Benchmark for Ce2NBi (P4/nmm)

Lattice constant a
- calculated, PBEsol: 4.611 Å
- measured: 4.755 Å

Lattice constant c
- calculated, PBEsol: 9.072 Å
- measured: 9.388 Å